Simulation summary

monoclinic VTiNd2O6 [#14] by hybrid DFT (HSE06) (remark: 4f levels left out) => theoretical direct gap E_g^dir 1.52 eV
tetragonal Mo2SbO6 [#136] by r²SCAN+U => net spin moment 0.00 μB per atom
monoclinic SnTl4S4 [#10] by r²SCAN+rVV10 => mean atomic volume 27.9 Å3/atom [measured: SnTl4S4 (P21/c): volume = 28.52 Å³/atom (293 K, diffraction)]
Hf3V6MnAl2 [P3m1] by DFT (r2SCAN) => G 45 GPa, elastic modulus 117 GPa
tetragonal Ga3Co4Fe [#123] by DFT (r2SCAN) => mean atomic volume 11.6 Å3/atom
monoclinic CuAgCsF6 [#15] by hybrid DFT (HSE06) => theoretical direct gap E_g^dir 2.60 eV
CaSbAs2 [P-1], (001) surface by r²SCAN+rVV10 => surface energy γ 0.45 J m⁻²
monoclinic ZrSbAs [#10] by DFT (r2SCAN) => net spin moment 0.00 μB per atom